Calculations on InAgAu3 (P3m1) (+2% isotropic strain within the (0001) plane) with DFT (PBE) yield a density of electronic states g(E) within roughly 0.2 eV on either side of the Fermi level of 0.310 states/eV per atom.

Calculations on NbMo3 (Cmmm) (-1% uniaxial strain along [010]) with r2SCAN meta-GGA yield a density of electronic states g(E) within roughly 0.2 eV on either side of the Fermi level of 0.476 states/eV per atom, an average Fermi velocity of 7.399 10⁵ m/s, a strain energy of 1.417 meV per atom and a σ (uniaxial, tension positive) of -2.716 GPa.

Calculations on 3R-MoSSe (R3m) with r²SCAN+rVV10 yield a mean atomic volume of 19.2 Å³/atom.

As measured, AlAs (F-43m) has a volume of 22.67 Å³/atom (diffraction). Calculations on NiAs-type AlAs (P63/mmc) with PBEsol+D3(BJ) yield a mean atomic volume of 17.5 Å³/atom.

Measurements on GeSb4Te7 (P-3m1) find a formation enthalpy of -135.32 kJ/mol (layered tetradymite-like, 298 K, silver-saturated, extrapolated from 455-505 K, EMF of galvanic cells). Calculations on hexagonal GeSb4Te7 with r2SCAN meta-GGA (remark: doubtful: it includes the strain energy of another functional's geometry) yield a formation enthalpy of -0.10 eV atom⁻¹.

Calculations on ScF3 (Pm-3m) with HSEsol yield a theoretical VBM–CBM gap of 8.59 eV.

With rSCAN, we obtain for Al2GaNi2 (P3m1) (sheared by +3% between the [11-20] and [0001] axes) a density of electronic states g(E) within roughly 0.2 eV on either side of the Fermi level of 0.248 states/eV per atom.

As measured, SiO2 (P3221) has a volume of 12.56 Å³/atom (diffraction). With rigid-ion Morse (force field), we obtain for α-quartz SiO2 a mean atomic volume of 12.7 Å³/atom.

Calculations on TiZrPb2O6 (P4/mmm) with DFT (PBE) yield a formation enthalpy of -2.37 eV atom⁻¹.

With DFT (PBE), we obtain for MgSbF5 (P21/c) (+1.6% biaxial strain in the (010) plane, other dimensions held) a theoretical VBM–CBM gap of 4.29 eV.

Calculations on ordered W0.5Mo0.5N (C2/m) with revPBE (remark: doubtful: it includes the strain energy of another functional's geometry) yield a formation enthalpy of -0.37 eV atom⁻¹.

With GW (G0W0 from PBE), we obtain for Cu2ClI (P3m1) a theoretical min. direct gap of 1.072 eV.

With r2SCAN meta-GGA, we obtain for wurtzite AlN an electron effective mass of 0.31 m₀.

Calculations on VMoSSe3 (P3m1) with PBE+D3(BJ) yield a mean atomic volume of 18.8 Å³/atom.

With DFT (PBEsol), we obtain for In2Sc5N7 (C2/m) (-1.5% isotropic strain within the (001) plane) an electron effective mass of 0.37 m₀.

Calculations on InGa2P3 (Cc) with HSE06@PBE yield a theoretical VBM–CBM gap of 2.23 eV.

Calculations on ScLiBa2O4 (P4/mmm) (-1% isotropic strain within the (001) plane) with DFT (PBEsol) yield an electron effective mass of 0.51 m₀.

With MS2, we obtain for HAlSe2 (Pnma) (remark: doubtful: it includes the strain energy of another functional's geometry) a formation enthalpy of -0.56 eV atom⁻¹.

Calculations on PbHgTi4C2 (P-6m2) ((11-20) plane strained biaxially by +1%, remaining dimensions unchanged) with DFT (PBEsol) yield a theoretical VBM–CBM gap of 0.00 eV.

With PET-MAD-S 1.6 (machine-learned potential), we obtain for AuPt (P-6m2) a mean atomic volume of 16.5 Å³/atom.

Calculations on GaSc2Y3N6 (P3m1) with DFT (PBE) yield a mean atomic volume of 12.8 Å³/atom.

Calculations on Ni4Pt3Fe5 (Pm) (+1.2% isotropic strain within the (001) plane) with DFT (PBEsol) yield a density of electronic states g(E) within roughly 0.4 eV on either side of the Fermi level of 0.994 states/eV per atom, a DOS spin polarization near E_F of -38.03 %, a largest local magnetic moment (spin contribution) of 2.847 Bohr magnetons, a strain energy of 4.172 meV per atom and a ⟨σ_∥⟩ (tension positive) of 4.504 GPa.

With DFT-LDA, we obtain for MoSb2 (Pnnm) (cell parameters taken from CrSb2) a density of electronic states g(E) within roughly 0.2 eV on either side of the Fermi level of 0.770 states/eV per atom.

Calculations on MnLu4Ge8 (Pmm2) with DFT (PBE) yield a largest local magnetic moment (spin contribution) of 2.170 Bohr magnetons.